When Sr3GaO (Pm-3m) is calculated with HSE12, the average volume per atom is 27 Å^3/atom. We ran MACE-MPA-0 (machine-learned potential) on monoclinic Hg2Zn2S3Se (#8) and found that its average volume per atom is 24 Å^3/atom. When orthorhombic LiCuIn4As2S4 (#31) is calculated with DFT-PBEsol, the average volume per atom is 24 Å^3/atom. We ran SevenNet-l3i5 (machine-learned potential) on cubic CsNaLaRuO6 (#216) and found that its average volume per atom is 16 Å^3/atom. When hexagonal Ni3GeSi (#187) is calculated with SevenNet-0 (machine-learned potential), the average volume per atom is 13 Å^3/atom. When 2H-YCuO2 (#194) is calculated with DFT-r2SCAN, the average volume per atom is 15 Å^3/atom. When Ta2Mo (P-3m1) is calculated with EAM (force field), the average volume per atom is 17 Å^3/atom. When K3RbAuBr2Cl (Pm) is calculated with PET-OMAD-S (machine-learned potential), the average volume per atom is 35 Å^3/atom. We ran DFT-HSE06 on CaLaCuTe3 (P21/m) and found that its average volume per atom is 32 Å^3/atom. We ran DFT-r2SCAN on orthorhombic Ti2Cr2CuTe8 (#44) and found that its average volume per atom is 27 Å^3/atom. We ran DFT-r2SCAN on tetragonal IrRh2Ni2Al5 (#123) and found that its average volume per atom is 13 Å^3/atom. When orthorhombic MgCN2 (#62) is calculated with PET-MAD-S 1.6 (machine-learned potential), the average volume per atom is 11 Å^3/atom. We ran PET-OMat-S (machine-learned potential) on AgCuAu2Sn2 (Cmme) and found that its average volume per atom is 20 Å^3/atom. When rhombohedral PuRh3 (#166) is calculated with PBEsol+D3(BJ) (remark: doubtful: a missing or small moment may come from starting with too little spin, or none), the average volume per atom is 15 Å^3/atom. Experimentally, PuRh3 (Pm-3m) has a volume of 16.51 Å³/atom (diffraction). When monoclinic CdHgZn2Te3Se (#6) is calculated with DFT-PBEsol, the average volume per atom is 30 Å^3/atom. When monoclinic Mg2ZnNiO4 (#6) is calculated with DFT-HSE06, the average volume per atom is 12 Å^3/atom.